With PET-MAD-S 1.6 (machine-learned potential), we obtain for ZrW₂N₃ (space group R32, no. 155) (remark: without LO-TO splitting) an ω_max(Γ) of 607 cm^-1. With DFT-PBEsol, we obtain for KScSe₂ (space group R-3m, no. 166) (constrained to the KScS₂ lattice) (remark: without LO-TO splitting) an ω_max(Γ) of 310 cm^-1. Calculations on La4SnSe3 (space group I4/mmm) (+1.6% uniaxial strain along [100]) with DFT-PBEsol (remark: without LO-TO splitting) yield an ω_max(Γ) of 180 cm^-1. Calculations on In₄AsPBi₂ (space group I-4, no. 82) ((001) biaxial strain, ε = -0.75%) with DFT-PBEsol (remark: without LO-TO splitting) yield an ω_max(Γ) of 296 cm^-1. With DFT-PBEsol, we obtain for Mg₃WAs₃ (space group Cmcm, no. 63) (remark: without LO-TO splitting) an ω_max(Γ) of 309 cm^-1. Calculations on HfTiMo₂N₄ (space group P2/m, no. 10) with DFT-PBEsol (remark: without LO-TO splitting) yield an ω_max(Γ) of 641 cm^-1. Calculations on Pb₂CuO₂F₂ (space group I4/mmm, no. 139) (constrained to the Ba₂CuO₂F₂ lattice) with DFT-HSE06 (remark: without LO-TO splitting) yield an ω_max(Γ) of 536 cm^-1. Calculations on Y2PtAg (space group P4/mmm) with DFT-PBEsol (remark: without LO-TO splitting) yield an ω_max(Γ) of 186 cm^-1. With DFT-r2SCAN, we obtain for InGaB2N4 (space group I-42m) (+1.6% biaxial strain in the (110) plane) (remark: without LO-TO splitting) an ω_max(Γ) of 890 cm^-1. With DFT-r2SCAN, we obtain for In3P2As (space group Pmn21) (remark: without LO-TO splitting) an ω_max(Γ) of 334 cm^-1. Calculations on MgGaAlSeS₂Te (space group P1, no. 1) ((001) biaxial strain, ε = +1.6%) with DFT-r2SCAN (remark: without LO-TO splitting) yield an ω_max(Γ) of 434 cm^-1. Calculations on NiAl₂ (space group Cmmm, no. 65) with DFT-PBEsol (remark: without LO-TO splitting) yield an ω_max(Γ) of 403 cm^-1. Calculations on MgPb₃SeTe₃ (space group R3m, no. 160) with DFT-PBEsol (remark: without LO-TO splitting) yield an ω_max(Γ) of 274 cm^-1. Calculations on TiRhAl₅ (space group P4/mmm, no. 123) with DFT-HSE06 (remark: without LO-TO splitting) yield an ω_max(Γ) of 362 cm^-1. Calculations on Ba₄Mg₂Sb₃As (space group Cm, no. 8) with PET-MAD-S 1.6 (machine-learned potential) (remark: without LO-TO splitting) yield an ω_max(Γ) of 237 cm^-1. When Se (P3221) at ambient pressure is measured, the highest zone-centre phonon is 237 cm⁻¹ (Raman-active A1 mode). Calculations on rhombohedral Se (space group R-3) (at 2 GPa) with PET-MAD-S 1.6+D3(BJ) (machine-learned potential) (remark: without LO-TO splitting) yield an ω_max(Γ) of 224 cm^-1. Calculations on LiSnF₃ (space group R3m, no. 160) with DFT-PBEsol (remark: without LO-TO splitting) yield an ω_max(Γ) of 380 cm^-1. With PET-OMAD-S (machine-learned potential), we obtain for CaMgPH (space group P4/nmm, no. 129) (remark: without LO-TO splitting) an ω_max(Γ) of 930 cm^-1. Calculations on SnGeO2 (space group P4/nmm) with DFT (LDA) (remark: without LO-TO splitting) yield an ω_max(Γ) of 544 cm^-1. With DFT-PBEsol, we obtain for Zr₄CN₃ (space group Pmmm, no. 47) (remark: without LO-TO splitting) an ω_max(Γ) of 582 cm^-1. Calculations on epsilon1-Cu₃Ge ((010) biaxial strain, ε = +3%) with DFT-PBEsol (remark: without LO-TO splitting) yield an ω_max(Γ) of 217 cm^-1. In experiments on unstrained Ge (4-layer polytype, P63/mmc), the highest zone-centre phonon is 299 cm⁻¹ (powder, Raman). With DFT-PBEsol, we obtain for hexagonal-diamond Ge (space group P63/mmc) (+1.5% shear strain between [0001] and [11-20]) (remark: without LO-TO splitting) an ω_max(Γ) of 288 cm^-1. Calculations on GaAl₃PBi₃ (space group Cm, no. 8) with DFT-r2SCAN (remark: without LO-TO splitting) yield an ω_max(Γ) of 397 cm^-1. Calculations on Pb₃ZnSn₂S₆ (space group C2/m, no. 12) with SevenNet-l3i5 (machine-learned potential) (remark: without LO-TO splitting) yield an ω_max(Γ) of 313 cm^-1.